First-principles data

In3PSb2 (I-4m2) was studied in DFT-PBE (remark: without LO-TO splitting), where its top optical phonon equals 262 cm-1. Within PBE+D3(BJ), S4 Se2 Sn2 Ti1 (P-3m1) is found to have an energy of formation of -0.7 eV/atom. Within SevenNet-0 (machine-learned potential), Ba2YNbO6 (BYNO) (Fm-3m) ((110) in-plane biaxial strain of -0.75%) is found to have an energy relative to the unstrained cell of 1.357 meV/atom and a mean in-plane stress, positive in tension of -1.870 GPa. Within rev-vdW-DF2, C1 Ga1 (P63/mmc) is found to have a volume of 13 Å³/atom. Br1 Cd1 Sb1 Sn1 (Pmmn) (+0.75% strain applied along the [010] axis) was studied in DFT-PBEsol, where its density of states within about 0.2 eV of the Fermi level equals 0.273 states/eV per atom, its energy relative to the unstrained cell equals 0.157 meV/atom and its uniaxial stress, positive in tension equals 0.191 GPa. GaS (gallium(II) sulfide) (P63/mmc) (from an initial WZ structure) was studied in PBE+D3(BJ), where its density equals 3.970 g/cm³, its mean distance to the nearest neighbour equals 2.534 Å, its lattice constant a equals 4.388 Å, its lattice constant c equals 5.105 Å and its shortest distance from Ga to another atom equals 2.534 Å. Experiment gives GaS (hexagonal, P63/mmc) a density of 3.75 g/cm³. Mo1 O4 Si1 (Cmmm) (using the MoGeO4 cell parameters) was studied in DFT (LDA), where its net moment equals 0.0 μB/atom. stannite-type CZTS was studied in DFT-PBE, where its volume equals 20 Å³/atom. Measurements on Cu2ZnSnS4 (I-4) find a volume of 20.02 Å³/atom (293 K, diffraction). Al2 Ga1 In1 N4 (Cm) (+2% biaxial (001) strain at constant perpendicular cell length) was studied in DFT-PBEsol, where its hole mass (harmonic mean over directions) equals 0.504 m_e, its energy relative to the unstrained cell equals 11.45 meV/atom and its mean in-plane stress, positive in tension equals 7.590 GPa. Within DFT (r2SCAN), In4Se3 (Pnnm) is found to have a calculated smallest direct gap of 0.280 eV. When it is measured, the band gap is 0.65 eV. Ge1 Pd1 Pt3 Si3 (Pm) (+2% [010] uniaxial strain, lateral dimensions fixed) was studied in DFT-PBE, where its density of states within about 0.2 eV of the Fermi level equals 0.253 states/eV per atom. Al1 N5 Sc2 Y2 (R3m) (at a pressure of 20 GPa) was studied in PET-OMat-S+D3(BJ) (machine-learned potential), where its volume equals 11 Å³/atom.